Simulation summary

* NbMo (Cmmm), neutral Nb-on-Mo antisite, under -1.5% of biaxial strain in the (100) plane, 32-atom cell: DFT-PBEsol D(E) averaged from about 0.4 eV below to about 0.4 eV above E_F 0.677 states/eV per atom
* defect chalcopyrite HgGa2S4 (I-4), In substituting for Hg, 1 in 5: DFT-PBEsol theoretical widest DOS gap near the Fermi level E_F 1.536 eV, theoretical gap between the highest occupied and lowest unoccupied levels 0.000 eV; vs experiment: undoped HgGa2S4 (I-4): band gap = 2.84 eV (300 K, same data interpreted as direct gap, unpolarized, optical measurements)
* dititanium nitride (Ti₂N) (I4₁/amd, no. 141), (001) surface plane, 8.7 Å film: RPBE work function 3.38 eV
* ferroelectric sodium nitrite, F at the O position (FO), 1 in 16: DFT (LDA) total magnetization of the cell 1 μB, maximum local spin moment 0.707 μB
* Sc4Al3Ru (Im-3m): DFT-PBEsol density ρ 4.174 g/cm³, mean nearest-neighbor separation 2.859 Å, cell length a 6.603 Å, mean separation ⟨d⟩ between ruthenium and its 8 closest neighbors 2.859 Å, mean separation ⟨d⟩ between aluminum and its 8 closest neighbors 2.859 Å
* GaInSb₂ (P3m1, no. 156), (112̄0) surface plane, 4.5 Å film: DFT-PBE ionization energy 5.04 eV
* Ge₂HfSiN₄O₂ (P1, no. 1): DFT-PBEsol (remark: doubtful: it includes the strain energy of another functional's geometry) alloy formation enthalpy from the Cm parent compounds GeSiN₂O and GeHfN₂O 31.63 meV atom⁻¹
* β-disodium disulfide (P6₃/mmc, no. 194), (112̄0) surface plane, 8.9 Å film: DFT-HSE06 theoretical direct gap E_g,dir 2.571 eV
* LiCs₂SbBr₆ (Amm2, no. 38): DFT-PBE cell length a 11.97 Å, unit-cell parameter b 7.930 Å, c lattice constant 7.993 Å, density ρ 3.825 g/cm³, mean nearest-neighbor separation 2.926 Å, average Br nearest-neighbor distance 2.743 Å
* Mg3SSe2 (P3m1): DFT-r2SCAN cell length a 4.130 Å, c lattice constant 10.13 Å, density ρ 2.918 g/cm³, mean nearest-neighbor separation 2.507 Å, separation of the closest pair of atoms 2.448 Å
* PtNiSi2 (Pmn21), (100) surface, 3.5 Å film: DFT-r2SCAN work function 5.09 eV
* AlP, (110) film, about 12 Å thick: HSE06@PBE theoretical direct gap E_g,dir 2.437 eV
* carbon (C) (Fmmm, no. 69), freestanding sheet, 2 layers: rev-vdW-DF2 work function 4.34 eV; vs experiment: C (bilayer graphene, P63/mmc): work function = 4.69 eV (few layers, 2 layers, 300 K, scanning Kelvin probe microscopy)
* rutile SnO2 (P42/mnm), (001) surface, 6.4 Å film: vdW-DF-cx CBM depth below vacuum 6.16 eV; vs experiment: SnO2 (P42/mnm): electron affinity = 4.5 eV
* NiPtTi₂Si₂ (Pmn2₁, no. 31), (100) surface plane, 7.4 Å film: DFT (LDA) D(E) averaged from about 0.2 eV below to about 0.2 eV above E_F 0.837 states/eV per atom
* Al2AsSb (P3m1): PET-OMAD-S (machine-learned potential) enthalpy of formation -0.24 eV per atom
* BiSb₃Te₆ (Cm, no. 8): PBE+D3(BJ) average volume per atom 31.3 Å^3/atom
* BiSbTe3 (R3m), sheet, 3 layers: DFT (LDA) (remark: doubtful) CBM depth below vacuum 4.73 eV
* W₄Se₇S, Sb at the W position (SbW) (next to 6 Se) in a sheet, 8.33% Sb: DFT-PBEsol (remark: doubtful) work function 4.83 eV
* Sr4Se3S (Pm-3m), neutral S-on-Se antisite, 32-atom cell: DFT-r2SCAN mean outward displacement of first-shell atoms from the defect site -0.045 Å, largest displacement magnitude among host-lattice atoms 0.046 Å
* BiSbSeTe₂ (R3m, no. 160): PBE+D3(BJ) K_0 41 GPa
* Zn₂MgO₃ (Immm, no. 71), (001) surface plane, 9.0 Å film: DFT-PBEsol ionization energy 5.82 eV
* copper (Cu), (001) slab, about 7 Å thick: DFT-PBEsol cell length a 2.530 Å, mean nearest-neighbor separation 2.492 Å, geometric thickness (center to center of the outermost atoms) 5.269 Å
* Pd₄GeSi₃ (Pm, no. 6): PET-OMat-S (machine-learned potential) enthalpy of formation -0.50 eV per atom
* AlTlPAs (P3m1, no. 156), (112̄0) surface plane, 4.1 Å film: HSE06+D3(BJ) theoretical band gap 2.36 eV
* PdRuSi₄ (R3̄m, no. 166), neutral vacancy on the Ru sublattice (VRu), 24-atom cell: DFT-PBE D(E) averaged from about 0.4 eV below to about 0.4 eV above E_F 0.337 states/eV per atom
* tantalum(III) nitride (TaN) (P6̄m2, no. 187), W at the Ta position (WTa), under -2.4% of biaxial strain in the (0001) plane, 1 in 18: r²SCAN+SOC D(E) averaged from about 0.4 eV below to about 0.4 eV above E_F 0.074 states/eV per atom
* Au₃CuSn₄ (P3̄m1, no. 164): PET-MAD-S 1.6 (machine-learned potential) θ_D from the mean sound velocity 172.0 K
* CoFeBeSi (F4̄3m, no. 216), (110) surface plane, 9.4 Å film: DFT-PBEsol (remark: doubtful) surface energy σ 2.94 J/m^2
* GST-124 (GeSb₂Te₄) (R3̄m, no. 166), (101̄1) surface plane, 7.6 Å film: DFT (LDA) work function 4.82 eV
* Zn₅MgO₆ (P31m, no. 157), (101̄0) surface plane, 4.9 Å film: DFT-PBEsol mean nearest-neighbor separation 1.892 Å, film thickness measured between the outermost atomic centers 3.270 Å, separation of the closest pair of atoms 1.857 Å
* Ga2AlP3 (P3m1), (11-20) surface, 5.7 Å film: DFT (LDA) mean nearest-neighbor separation 2.320 Å, film thickness measured between the outermost atomic centers 4.231 Å, separation of the closest pair of atoms 2.299 Å